First-principles data

gold zinc germanide (Au$_5$Zn$_4$Ge) (No. 123), at a pressure of 16 GPa by DFT-PBEsol -> calculated band gap 0.00 eV
ordered Mg$_2$Zn$_{0.5}$Hg$_{0.5}$As$_2$ (No. 156), uniaxially strained by -3% along [0001] by HSEsol -> calculated direct gap E$_g$,dir 0.765 eV, optical transition energy (median) 3.709 eV
Ba-Zn-Sn compound BaZnSn$_3$ (No. 107) by DFT-PBEsol -> D(E) averaged from about 0.2 eV below to about 0.2 eV above E$_F$ 0.351 states/eV per atom
Ta-Mo-Co-Rh compound TaMoCo$_5$Rh (No. 123) by MACE-MPA-0 (machine-learned potential) -> lowest ω$_{opt}$(Γ) (< 0 if imaginary) 121.6 cm-1
PSF$_3$ (No. 31), at a pressure of 8 GPa by rev-vdW-DF2 -> harmonic mean of the directional hole effective masses 1.384 m_e
InSb$_2$Se$_4$ (No. 12), 47% unlike-species pairs, C2/m ordering by optB88-vdW (remark: doubtful: it includes the strain energy of another functional's geometry) -> formation enthalpy -0.33 eV/atom
Zr3PdNiCuAl3 (P-6) by WC -> calculated band gap 0.00 eV
orthorhombic PVO$_4$ (No. 63), parallel spin configuration by optPBE-vdW (remark: doubtful: the cell isn't fully relaxed) -> calculated band gap 0.00 eV
copper cadmium tin selenide (Cu$_2$CdSnSe$_4$) (No. 25) by PET-OMat-S (machine-learned potential) -> bulk modulus B 52 GPa
Hf4InC2Sb (P-6m2) by TPSS (remark: doubtful: it includes the strain energy of another functional's geometry) -> formation enthalpy -0.83 eV/atom
C$_{20}$H$_{46}$N$_2$O$_2$Zn$_2$ (No. 2) by DFT (LDA) -> effective mass of electrons 1.16 m_e
C$_6$H$_8$N$_3$S$_5$Re (No. 2) by rVV10 (remark: without LO-TO splitting) -> maximum zone-center phonon frequency (no LO-TO splitting) 3409 cm-1
Hf-Ti-Ir-Cu compound Hf$_2$Ti$_2$IrCu (No. 123) by AM05 (remark: doubtful: it includes the strain energy of another functional's geometry) -> formation enthalpy -0.39 eV/atom
Mg-Ni-Al compound Mg$_2$Ni$_2$Al (No. 71), sheared by +6.75% between the [001] and [100] axes by BEEF-vdW -> D(E) averaged from about 0.2 eV below to about 0.2 eV above E$_F$ 0.447 states/eV per atom, strain energy 9.026 meV per atom, tangential stress 2.787 GPa
B2 RuGa, biaxially strained by -1.5% in the (001) plane by PET-OMAD-S (machine-learned potential) (remark: without LO-TO splitting) -> maximum zone-center phonon frequency (no LO-TO splitting) 233 cm-1
LiGeBiSe$_3$ (No. 156), 50% unlike-species pairs, P3m1 ordering by DFT-HSE06 -> volume 23.9 Å³/atom
Zr$_2$MnIr$_2$CuAl$_2$ (No. 115), 33% unlike-species pairs, P$\bar{4}$m2 ordering by PET-OMat-S (machine-learned potential) -> volume 15.3 Å³/atom
Nb4FeCu3 (P4/mmm) by DFT-r2SCAN -> bulk modulus B 180 GPa
Zr4Te5S (C2/m), +3% biaxial strain in the (010) plane by DFT-r2SCAN -> lattice parameter a 18.07 angstrom, lattice constant b 3.858 angstrom, c-axis lattice parameter 8.252 angstrom, crystal density 6.116 g/cm3, average nearest-neighbor distance 2.740 angstrom, minimum first-shell distance around S 2.519 angstrom
lead mercury sulfide (Pb$_3$HgS$_4$) (No. 25) by PET-OMat-S (machine-learned potential) -> formation enthalpy -0.39 eV/atom
CrFCl$_2$ (No. 71), biaxially strained by -1% in the (001) plane by vdW-DF-C09 -> volume 17.4 Å³/atom
Y3CuAg2Sn3 (P-62m), on the lattice of Y3CuAg2Al3 by DFT-PBEsol -> D(E) averaged from about 0.2 eV below to about 0.2 eV above E$_F$ 0.574 states/eV per atom
rubidium cobalt fluoride (Rb$_2$CoF$_4$) (No. 139), alternating spin-up and spin-down (001) planes by DFT-r2SCAN (remark: doubtful: it includes the strain energy of another functional's geometry) -> energy difference ΔE relative to the calculation started from ferromagnetic (FM) order -0.49 meV per Co atom
Hf$_3$PtS$_2$Se$_6$ (No. 10), uniaxially strained by -0.5% along [010] by r²SCAN50 -> calculated band gap 3.07 eV
platinum silicide (Pt$_5$Si$_3$) (No. 55) by DFT-PBEsol -> bulk modulus B 203 GPa
CS$_{14}$ (No. 166), at a pressure of 8 GPa by evGW0@r²SCAN -> calculated band gap 3.41 eV
C$_{22}$H$_{12}$S$_2$ (No. 4) by PBEsol+D3 -> harmonic mean of the directional hole effective masses 2.156 m_e
AuCu3-type LaSn$_3$ by DFT-r2SCAN -> elastic stiffness coefficient c$_{44}$ 36.41 GPa, isotropic Poisson ratio (VRH) 0.293, polycrystalline longitudinal sound velocity 3.621 km s⁻¹, isotropic aggregate V$_S$ 1.958 km s⁻¹, Debye temperature (elastic) 215.2 K [experiment: C44 = 33.5 GPa (295 K, inelastic neutron scattering), Debye temperature = 205 K (calorimetric, experimental value quoted from Bucher et al.)]
BaCaAsH (No. 186), at the lattice parameters of BaCaPH by DFT-r2SCAN -> elastic stiffness coefficient c$_{33}$ 38.90 GPa, elastic stiffness coefficient c$_{44}$ 24.29 GPa, isotropic Poisson ratio (VRH) 0.307, polycrystalline longitudinal sound velocity 4.021 km s⁻¹, isotropic aggregate V$_S$ 2.121 km s⁻¹, Debye temperature (elastic) 235.7 K
Ta-Rh-Au-Zn compound TaRhAuZn (No. 119) by PET-OMat-S (machine-learned potential) -> volume 15.7 Å³/atom
ThFe2Si2 (I4/mmm), -1.2% uniaxial strain along [100] by DFT-PBEsol (remark: without LO-TO splitting) -> maximum zone-center phonon frequency (no LO-TO splitting) 433 cm-1
Co-Al compound Co$_2$Al$_5$ (No. 166), FM ordering by DFT (LDA) -> magnetization M 0.12 μB/atom